| Crystal | Symmetry | System | Functional | Remark | Result | observed |
|---|---|---|---|---|---|---|
| Hg2ZnTe3 | C2, monoclinic | - | HSE06@PBE | - | theoretical band gap 0.78 eV | - |
| MoTe2 (molybdenum ditelluride) | - | nanosheet, isotropic in-plane strain of +2% | HSE06 | - | electron affinity 3.72 eV | - |
| Pt4CoAl3 | P3m1, trigonal | - | PBEsol | - | lattice constant a 2.844 Å; lattice constant c 16.22 Å; density 13.45 g/cm³; mean distance to the nearest neighbour 2.535 Å | - |
| δ-tungsten mononitride | P-6m2, hexagonal | - | revPBE | - | density of states within about 0.2 eV of the Fermi level 0.530 states/eV per atom; mean Fermi velocity 6.862 10⁵ m/s | - |
| rocksalt zirconium nitride | - | at a pressure of 5 GPa | PBE | - | volume 11.9 Å³ per atom | ZrN (Fm-3m) at ambient pressure: volume = 11.99 Å³/atom (diffraction) |
| Hg2AsBr | R3m, rhombohedral | - | LDA | - | lattice constant a 4.416 Å; lattice constant c 21.31 Å; density 7.694 g/cm³; mean distance to the nearest neighbour 2.616 Å | - |
| WC-type tantalum arsenide | - | -1.5% (0001) biaxial strain | PBE | - | volume 17.3 Å³ per atom | - |
| Si4CGe3 | Amm2 | +1.6% uniaxial strain along [010], other dimensions held | PET-OMat-S (machine-learned potential) | - | energy relative to the unstrained cell 2.747 meV/atom; uniaxial stress, positive in tension 2.864 GPa | - |
| Fe3O4 (ferroferric oxide) | Fd-3m, cubic | +0.8% (110) biaxial strain | PBEsol | not the ground state | volume 9.4 Å³ per atom | unstrained Fe3O4 (Fd-3m): volume = 10.51 Å³/atom (14 K, diffraction) |
| Zr2CN | Pm, monoclinic | - | r²SCAN | - | lattice constant a 5.514 Å; lattice constant b 3.246 Å; lattice constant c 11.24 Å; density 6.881 g/cm³; mean distance to the nearest neighbour 2.312 Å; β of the conventional cell 90.05 ° | - |
| Cs2GeSnCl6 | P4/mmm, tetragonal | - | PET-OMAD-S (machine-learned potential) | - | energy of formation -1.43 eV per atom | - |
| AlN (aluminum nitride) | P63/mmc, hexagonal | - | rev-vdW-DF2 | - | mean electron mass 0.30 electron masses | - |